{"compound": "body-centered tetragonal indium", "system": "Nb_In defect, 1 in 32", "method": "SevenNet-l3i5 (machine-learned potential)", "substitution energy [eV]": 1.04}
{"compound": "Au₄Mg₆Sr", "space_group": "P6̄m2", "system": "neutral V_Mg defect (12-fold site), 33-atom cell, from the pure elements", "method": "DFT (PBEsol)", "formation energy [eV]": 1.36}
{"compound": "O₄SeTe", "space_group": "Ima2", "method": "DSH", "onset of strong absorption (10 per μm) [eV]": 5.051, "reflectance at 589 nm [%]": 11.52, "refractive index at 589 nm": 2.027, "extinction coefficient at 589 nm": 0.000, "refractive index at 193 nm": 2.238, "extinction coefficient at 193 nm": 1.030}
{"compound": "Sb₄Te₃", "space_group": "R3̄m", "system": "S_Te defect (3-fold site), 16.7% S", "method": "vdW-DF3-opt2", "calculated gap between filled and empty levels [eV]": 0.066}
{"compound": "Co4Al13", "space_group": "Pnnm", "system": "Ga substituting for Al (site 8 of 15), 1 in 78", "method": "DFT (r2SCAN)", "lattice constant a [Å]": 12.29, "lattice constant b [Å]": 14.33, "lattice constant c [Å]": 8.121, "mean distance from the doped site to its 11 nearest neighbours [Å]": 2.630, "change in volume per atom [%]": -0.011}
{"compound": "Cu₂La₂Mg", "space_group": "P4/mbm", "experiment": "a = 7.921, c = 3.963 Å (X-ray diffraction)", "method": "DFT (r2SCAN)", "lattice constant a [Å]": 7.974, "lattice constant c [Å]": 3.872, "density [g/cm³]": 5.790, "mean distance to the nearest neighbour [Å]": 2.935, "shortest distance between two atoms [Å]": 2.706}
{"compound": "AgS₄YZr", "space_group": "Imma", "system": "Bi_S defect (next to 1 Ag, 2 Y and 1 Zr), 1 in 16", "method": "DFT (PBEsol)", "calculated widest gap near the Fermi level [eV]": 0.300, "calculated gap between filled and empty levels [eV]": 0.000}
{"compound": "PdScSn", "space_group": "P6̄2c", "system": "neutral V_Pd defect (10-fold site), 36-atom cell, from the pure elements", "method": "hybrid DFT (HSE06)", "remark": "doubtful: it includes the strain energy of another functional's geometry", "formation energy [eV]": 2.64}
{"compound": "breyite (calcium metasilicate)", "space_group": "P1̄", "system": "Pd_Si defect (site 2 of 3), 1 in 6", "method": "AM05", "calculated gap between filled and empty levels [eV]": 0.830}
{"compound": "Ag₂Ba₃CuIn₃Mg₆", "space_group": "Fmm2", "method": "BLYP", "density of states within about 0.4 eV of the Fermi level [states/eV per atom]": 0.661}
{"compound": "La₃Mg₂Sr", "space_group": "P4/mmm", "method": "DFT (r2SCAN)", "volume [Å³ per atom]": 36.5}
{"compound": "Ge₂NbRu₃", "space_group": "P4/mmm", "method": "rev-vdW-DF2", "calculated band gap [eV]": 0.00}
{"compound": "GaH₆Na₃", "space_group": "Fm3̄m", "method": "DFT (r2SCAN)", "volume [Å³ per atom]": 11.5}
{"compound": "Ti2VPd8", "space_group": "C2/m", "system": "(100) surface, 13.1 Å film", "method": "OFR2", "calculated band gap [eV]": 0.00}
{"compound": "Ge₂Sn", "space_group": "I4₁/amd", "system": "As_Sn defect, 1 in 10", "method": "DFT (LDA)", "substitution energy [eV]": 0.35}
{"compound": "N₂ScY", "space_group": "C2", "system": "neutral V_Sc defect (site 3 of 3), 36-atom cell", "method": "EV93", "remark": "doubtful: the moment doesn't fit the electron count, so bands are partly filled on this k-mesh", "net spin moment of the cell [μB]": 1.632, "largest spin moment on one atom [μB]": 0.204}
{"compound": "AgMgSn", "space_group": "F4̄3m", "system": "(110) surface plane, 4.6 Å film", "method": "hybrid DFT (HSE06)", "remark": "doubtful: it includes the strain energy of another functional's geometry", "surface energy [J/m²]": 0.75}
{"compound": "B2 VRu", "space_group": "Pm-3m", "system": "(110) surface, 12.6 Å film", "method": "SOGGA", "density of states within about 0.2 eV of the Fermi level [states/eV per atom]": 1.333}
{"compound": "Ag₅O₆Pb₂", "space_group": "P3̄1m", "method": "optB88-vdW", "density of states within about 0.4 eV of the Fermi level [states/eV per atom]": 0.109}
{"compound": "CoMn₂Zn", "space_group": "P4mm", "system": "(110) surface plane, 6.0 Å film", "method": "DFT (r2SCAN)", "remark": "doubtful: it includes the strain energy of another functional's geometry", "surface energy [J/m²]": 1.60}
{"compound": "Mg4ScSe5", "space_group": "I4/mmm", "system": "(100) surface, 7.7 Å film", "method": "DFT (r2SCAN)", "work function [eV]": 3.19}
{"compound": "rhombohedral chromium(III) chloride", "system": "atomically thin sheet, 2 layers", "method": "hybrid DFT (HSE06)", "ionization energy [eV]": 8.43}
{"compound": "HfPd₆Zn₅", "space_group": "Cmmm", "method": "DFT (PBEsol)", "density of states within about 0.4 eV of the Fermi level [states/eV per atom]": 0.317}
{"compound": "Sr2Rh3Sb4", "space_group": "Fmmm", "system": "(001) surface, 13.3 Å film", "method": "HSEsol", "calculated band gap [eV]": 0.00}